DFT results

Calculations on 3C-SiC (F-43m) (+1.5% biaxial strain in the (001) plane) with EDIP (force field) (remark: without LO-TO splitting) yield a top zone-centre optical mode of 1106 cm^-1. In experiments on unstrained SiC (3C (zinc blende), F-43m), the highest zone-centre phonon is 797.5 cm⁻¹ (292 K, FTIR reflectance).
Calculations on Na3HF2 (C2/m) (-0.8% uniaxial strain along [100]) with DFT (PBE) yield a ΔE vs. the undeformed cell of 0.251 meV per atom and a stress along the uniaxial loading direction (positive for tension) of -0.506 GPa.
Calculations on AlNO4 (P6_3mc) with HSE03 yield a calculated direct gap E_g,dir of 6.088 eV.
With revPBE, we obtain for ZrSnSe4 (P-4m2) an average DOS within approximately ±0.2 eV of the Fermi level of 0.188 states/eV per atom.
With DFT (PBEsol), we obtain for Pb4Zr2Sb2O13 (Imm2) (uniaxial strain ∥ [100]: -3.6%) a ΔE vs. the undeformed cell of 12.23 meV per atom and a stress along the uniaxial loading direction (positive for tension) of -7.418 GPa.
With r2SCAN+rVV10, we obtain for SnO (Cmce) (initial structure: Cmce, variant 1) a volume per atom of 17.6 Å3/atom. In experiments on SnO (P4/nmm), the volume is 17.46 Å³/atom (diffraction).
With GFN1-xTB (tight binding), we obtain for SnSi2Ge3 (P3m1) (+2.4% uniaxial strain along [1-100]) a ΔE vs. the undeformed cell of 3.717 meV per atom and a stress along the uniaxial loading direction (positive for tension) of 1.961 GPa.
With DFT (PBEsol), we obtain for Hf3Al5 (Pmmm) an average DOS within approximately ±0.2 eV of the Fermi level of 0.479 states/eV per atom.
With WC, we obtain for SnC (Fm-3m) an average DOS within approximately ±0.2 eV of the Fermi level of 0.426 states/eV per atom and a mean carrier speed at the Fermi energy of 6.614 10⁵ m/s.
With RPBE, we obtain for TiSn3O6 (P4/mmm) (remark: doubtful) a CBM effective mass of 0.74 m_0.
Calculations on Co2PtNi (C2/m) ((001) biaxial strain, ε = +2.4%) with EAM (force field) yield a ΔE vs. the undeformed cell of 6.896 meV per atom and a mean biaxial stress (tension positive) of 3.667 GPa.
Calculations on ZnSnN2 (Pmc2_1) with DFT (r2SCAN) yield a relative energy vs. Pna21 ordering of 0.796 meV per atom.
Calculations on YTaO4 (Cmmm) with WC yield a directional harmonic mean hole mass ⟨1/m_h*⟩⁻¹ of 2.305 m_0.
With DFT (PBEsol), we obtain for TiO2 (P6222) a mass per unit volume of 2.240 g/cm^3, an average nearest-neighbor distance of 1.810 angstrom, a unit-cell parameter a of 5.715 angstrom, a unit-cell edge length c of 6.279 angstrom and a mean bond length between the Ti site and its 4 nearest neighbours of 1.810 angstrom. As measured, TiO2 (rutile, P42/mnm) has a density of 4.25 g/cm³.
With PET-MAD-S 1.6 (machine-learned potential), we obtain for InGaSb2 (P3m1) a lowest optical phonon frequency at Γ (imaginary shown as negative) of 41.23 cm^-1.
Calculations on Cd5ZnS3Se3 (P3m1) (+1% biaxial strain in the (0001) plane) with DFT-LDA yield a calculated E_gap of 0.57 eV.